According to DFT-r2SCAN, monoclinic CsRb3Mg2Sn2 in #6 has a computed minimum direct band gap of 0.592 eV.

At the r2SCAN0 level, tetragonal LaBi2O4I in #123 shows a computed minimum direct band gap of 3.349 eV.

At the B3PW91 level, monoclinic Pb2Cd4Se3Te3 in #8 shows a computed minimum direct band gap of 2.002 eV.

At the CAM-B3LYP level, orthorhombic CaZrO3 in Pnma (+1.6% uniaxial strain along [010]) shows a computed minimum direct band gap of 8.893 eV and an optical transition energy (median) of 13.59 eV.

At the DFT-HSE06 level, tetragonal Na2MnSiSe4 in #81 ((100) biaxial strain, ε = -0.5%) shows a computed minimum direct band gap of 2.875 eV and a maximum site-projected spin moment of 4.419 Bohr magnetons.

At the DFT-PBEsol level, rhombohedral BeZn3S2Se2 in #160 shows a computed minimum direct band gap of 1.756 eV.

According to DFT-HSE06, CdAl2O4 in Imma (+1.5% biaxial strain in the (001) plane) has a computed minimum direct band gap of 3.706 eV, a directionally averaged hole effective mass (harmonic mean) of 1.055 m_e, an E_strained − E_unstrained of 3.894 meV per atom and an average in-plane stress (tensile positive) of 3.854 GPa.

According to r2SCAN0, trigonal Ga6P2AsSb3 in #156 (lattice parameters set to Al6P2AsSb3 values) (remark: doubtful) has a computed minimum direct band gap of 0.588 eV.

At the vdW-DF-C09 level, hexagonal LiNbS2 in #187 shows a computed minimum direct band gap of 1.050 eV.

At the DFT-HSE06 level, orthorhombic MgHfTiO5 in #36 ((001) plane strained biaxially by +2.4%, remaining dimensions unchanged) shows a computed minimum direct band gap of 4.864 eV.

At the DFT-r2SCAN level, orthorhombic RbScGaF7 in #38 shows a computed minimum direct band gap of 5.793 eV.

At the HSE06+D3(BJ) level, triclinic C10H6Cl2N2O4 in #2 ((001) biaxial strain, ε = +1%) (remark: doubtful: the cell isn't fully relaxed) shows a computed minimum direct band gap of 2.466 eV, an E_strained − E_unstrained of 0.260 meV per atom and an average in-plane stress (tensile positive) of 0.070 GPa.

At the DFT-PBEsol level, monoclinic Sr2HfSnO6 in #12 shows a computed minimum direct band gap of 4.181 eV.

At the DD-PBE0 level, beta-GaS (P = 2 GPa) shows a computed minimum direct band gap of 2.677 eV. As measured, GaS (P63/mmc) at ambient pressure has a smallest direct gap of 2.92 eV (modulated reflectance at room temperature).

At the AM05 level, rhombohedral Ag4CuCl5 in #160 shows a computed minimum direct band gap of 0.350 eV.

According to DFT (LDA), cubic Kr in #225 (P = 8 GPa) has a computed minimum direct band gap of 7.218 eV. Measurements on Kr (solid, Fm-3m) at ambient pressure find a band gap of 11.7 eV (20 K, optical absorption).

According to SCAN, rhombohedral Zn2LaBiO6 in #148 (shear strain of +3.6% between the [11-20] and [1-100] directions) has a computed minimum direct band gap of 2.203 eV.

At the DFT-HSE06 level, ilmenite CdSnO3 in #148 (ε_[1-100] = +2.4%, uniaxial) shows a computed minimum direct band gap of 2.803 eV, an E_strained − E_unstrained of 4.100 meV per atom and a uniaxial tensile stress (negative in compression) of 4.211 GPa. Experimentally, unstrained CdSnO3 (ilmenite, R-3) has a band gap of 3.07 eV.

According to DFT-HSE06, hexagonal CdAt2 in #186 has a computed minimum direct band gap of 2.187 eV.

According to r2SCAN0, monoclinic Ag2CdGeS3Te in #8 has a computed minimum direct band gap of 2.065 eV.

At the r2SCAN0 level, CBr2Te4 in Pna21 shows a computed minimum direct band gap of 2.244 eV.

According to DFT-r2SCAN, alpha-WO3 in #129 (shear strain of +1.5% between the [001] and [100] directions) has a computed minimum direct band gap of 0.921 eV. Experiment gives unstrained WO3 (P21/c) a smallest direct gap of 3.5 eV (direct optical gap, photoelectrochemical).

According to DFT (LDA), trigonal GeBi4Se7 in #164 has a computed minimum direct band gap of 0.312 eV.

According to mBJ, monoclinic K4NiPdSe4 in #12 has a computed minimum direct band gap of 1.257 eV.